| formula | space group | functional | cell volume per atom [A^3/atom] | experimental value |
|---|---|---|---|---|
| monoclinic Fe$_{2}$SbBr$_{8}$ | C2/m, No. 12 | r²SCAN+U+rVV10 | 31.4 | - |
| tetragonal Bi$_{2}$CmO$_{4}$I | P4/mmm, No. 123 | r2SCAN | 19.1 | - |
| monoclinic MoFeF$_{5}$ | C2/c, No. 15 | r²SCAN+U | 14.5 | - |
| tetragonal Cu$_{2}$PtY$_{5}$ | I4/mcm, No. 140 | r2SCAN | 24.0 | - |
| orthorhombic WMgCa$_{2}$N$_{4}$ | Pmn2$_{1}$, No. 31 | r2SCAN | 15.4 | - |
| orthorhombic CuLa$_{2}$CsTeSe$_{3}$ | Cmcm, No. 63 | r²SCAN+rVV10 | 31.5 | - |
| monoclinic Mn$_{11}$FeP$_{12}$O$_{48}$ | Pm, No. 6 | r²SCAN+U | 11.5 | - |
| TiV2Pt | P42/mmc | r2SCAN | 14.4 | - |
| Rb$_{2}$Mn$_{2}$S$_{3}$O$_{12}$ langbeinite | - | r²SCAN+U | 14.1 | volume 14.02 Å³/atom (294 K, diffraction) |
| monoclinic LiCu$_{2}$BP$_{2}$O$_{10}$H$_{2}$ | C2/c, No. 15 | r²SCAN+U | 9.7 | volume 9.64 Å³/atom (296 K, diffraction) |
| orthorhombic Al$_{4}$NiSr | Cmcm, No. 63 | r2SCAN | 18.6 | - |
| KFeO2 | Pbca | r²SCAN+U | 15.6 | volume 15.55 Å³/atom (diffraction) |
| Cs3AcU2Te6 | C2/m | r²SCAN+rVV10 | 42.8 | - |
| Sc3PdSe | Cmcm | r2SCAN | 21.3 | - |
| orthorhombic Au$_{4}$CuTi | Pmmm, No. 47 | r2SCAN | 16.4 | - |
| monoclinic Al$_{3}$PtCa$_{3}$ | C2/m, No. 12 | r2SCAN | 24.8 | - |
| CsIn2Br4 | C2 | r²SCAN+rVV10 | 36.5 | - |
| orthorhombic Rb$_{2}$ZnN$_{12}$ | Pca2$_{1}$, No. 29 | r2SCAN | 16.6 | - |
| monoclinic NiCdCl$_{5}$ | C2/c, No. 15 | r²SCAN+U | 23.8 | - |
| monoclinic InK$_{2}$CsO$_{3}$ | C2/m, No. 12 | r2SCAN | 21.8 | - |
| C10H11ClN3O4P | P-1 | r²SCAN+rVV10 | 10.5 | - |
| tetragonal BiSnIn$_{6}$ | P4/mmm, No. 123 | r2SCAN | 27.4 | - |
| cubic TiSc$_{6}$S$_{8}$ | Fm-3m, No. 225 | r2SCAN | 18.5 | - |
| tetragonal Pt$_{6}$RhW | I4/mmm, No. 139 | r2SCAN | 15.1 | - |
| double perovskite TmBa$_{2}$SbO$_{6}$ | - | r2SCAN | 14.7 | - |
| cubic ZnAg$_{2}$La | Fm-3m, No. 225 | r2SCAN | 22.1 | - |
| tetragonal SnRh$_{2}$LaP | P4/nmm, No. 129 | r2SCAN | 19.6 | - |
| orthorhombic NH$_{4}$CuPO$_{4}$·H$_{2}$O | Pmn2$_{1}$, No. 31 | r²SCAN+U+rVV10 | 8.3 | volume 8.38 Å³/atom (diffraction) |
| Sr2MgAu3Sn4 | P-4m2 | r2SCAN | 25.3 | - |
| K2PbPuSe4 | P2/m | r²SCAN+rVV10 | 30.3 | - |
| rhombohedral Zn$_{7}$Nb$_{6}$ | R-3m, No. 166 | r2SCAN | 15.4 | - |
| monoclinic Sn$_{5}$MnBr$_{12}$ | C2/m, No. 12 | r²SCAN+U+rVV10 | 32.6 | - |